First-principles data

According to r2SCAN+rVV10, Ca2Tl5N (P-3m1) (wavelength: 633, thickness: 10) has a lowest plasma energy ħω_p over all polarisations of 0.19 eV, a reflectance R at λ = 633 nm of 69 %, a plasmonic figure of merit −ε′/ε″ at 633 nm of 0.81, a lightness L* of 85, a colour coordinate a* of 1 and a b* component in CIE L*a*b* color space of -1. According to r2SCAN meta-GGA, RbNaPdO2 (P2_1/m) has an E_form of -1.13 eV atom⁻¹. According to r2SCAN meta-GGA, YPt2Al2 (I4/mmm) has a solar absorptance of a flat surface of 30 %, a plasmonic figure of merit −ε′/ε″ at 633 nm of 1.13, a reflectance R at λ = 633 nm of 72 % and a visible light transmittance of a film 10 nm thick of 41 %. According to r2SCAN+rVV10, CsTlF3 (Fm-3m) has a bulk modulus of 40 GPa. At the DFT (PBEsol) level, CaNiZnSi (Cmcm) shows an E_form of -0.52 eV atom⁻¹. At the r2SCAN+rVV10 level, Hf2In3CCl2 (P-3m1) shows a V/N of 22.2 Å³/atom. According to HSE06 hybrid DFT, BaIBr (Pnma) has a calculated band gap E_g of 4.44 eV. Measurements on it find an optical gap of 5.35 eV (exciton peak in VUV luminescence excitation spectrum). At the r2SCAN meta-GGA level, ZrCuGe (P6_3/mmc) shows a total magnetic moment per atom of 0.00 Bohr magnetons per atom. According to DFT (PBEsol), Nb2BAs (P6_3/mmc) has an electron-phonon-coupling-weighted log-average phonon energy of 28.9 meV and a λ⟨ω²⟩ of 502 meV². According to r2SCAN+rVV10, KSbSe2 (C2/c) has a total magnetic moment per atom of 0.00 Bohr magnetons per atom. At the HSE06 hybrid DFT level, skutterudite CoP3 shows a total magnetic moment per atom of 0.00 Bohr magnetons per atom. According to HSE06+D3, LiGeAs (R3m) has a V/N of 18.6 Å³/atom.